Li2SrSnS4 in I-42m (at 3 GPa) was studied in PBEsol, where its computed band gap equals 2.42 eV. When Li2SrSnS4 (tetragonal, I-42m) at ambient pressure is measured, the band gap is 3.1 eV.

WTi2V2C5 in R3m (biaxial ε_∥ = +1.6%, (0001) plane) was studied in PBEsol, where its computed band gap equals 0.00 eV.

Within HSE06, ordered Ge0.5Sn0.5O2 in F-43m is found to have a computed band gap of 3.89 eV.

Within PBE, SnPbSe2 in R-3m (biaxial ε_∥ = -3.6%, (10-10) plane) is found to have a computed band gap of 0.00 eV.

Ba2ZrSnO6 in P4/mmm (-1.2% biaxial strain in the (001) plane) was studied in HSE06@PBE, where its computed band gap equals 4.17 eV. In experiments on unstrained BaZr0.5Sn0.5O3 (alloy, Pm-3m), the band gap is 4.2 eV (UV-vis diffuse reflectance at room temperature).

Within LAK, ilmenite NaSbO3 is found to have a computed band gap of 3.70 eV. Experimentally, it has a band gap of 3.6 eV (ilmenite).

Within PBE, LaYAl2O6 in I-42m (biaxial ε_∥ = +3%, (100) plane) is found to have a computed band gap of 3.39 eV.

CoNiGeSi in Pmm2 (under uniaxial strain of +2.4% in the [001] direction, other dimensions fixed) was studied in PBE+SOC, where its computed band gap equals 0.00 eV.

Within PW91, rock salt MgO (under uniaxial strain of +1.5% in the [110] direction, other dimensions fixed) is found to have a computed band gap of 4.34 eV. Measurements on unstrained MgO (magnesia, Fm-3m) find a band gap of 7.8 eV.

BaZnAsF in P4/nmm was studied in HSE03, where its computed band gap equals 0.87 eV.

LaH2F in P6/mmm (-1% [11-20] uniaxial strain) was studied in PW91, where its computed band gap equals 2.50 eV.

α-cristobalite SiO2 was studied in HSE06@PBE, where its computed band gap equals 7.33 eV. When SiO2 (hexagonal, P3121) is measured, the band gap is 8.9 eV (direct).

Within PBEsol, MnGa in P2_13 is found to have a computed band gap of 0.00 eV.

Within GW (G0W0 from PBE), B3 ZnO is found to have a computed band gap of 1.89 eV. As measured, it has a band gap of 3.27 eV (zinc blende).

Within r²SCAN+rVV10, ordered Ge0.25Si0.75 in R3m is found to have a computed band gap of 0.69 eV.

Within HSE03, ScInAl2N4 in P3m1 (at 1.5 GPa) is found to have a computed band gap of 2.52 eV.